At the GGA-PBEsol level, Ta4ZnB (space group P4/mcc) (compare: mixture) shows a PBEsol equilibrium volume of 14.80 A^3/atom and a formation energy calculated with the PBEsol functional of -0.327 eV atom⁻¹.

According to GGA-PBEsol, LiSiBO4 (space group #82) (compare: elements) has a PBEsol equilibrium volume of 9.46 A^3/atom and a formation energy calculated with the PBEsol functional of -2.647 eV atom⁻¹. Experiment gives it a volume of 9.29 Å³/atom (diffraction).

According to GGA-PBEsol, Y4Ni3Al (space group #25) (compare: elements) has a PBEsol equilibrium volume of 20.49 A^3/atom and a formation energy calculated with the PBEsol functional of -0.395 eV atom⁻¹.

According to GGA-PBEsol, Hf5TaOs4 (space group #123) (compare: mixture) has a PBEsol equilibrium volume of 17.25 A^3/atom and a formation energy calculated with the PBEsol functional of -0.495 eV atom⁻¹.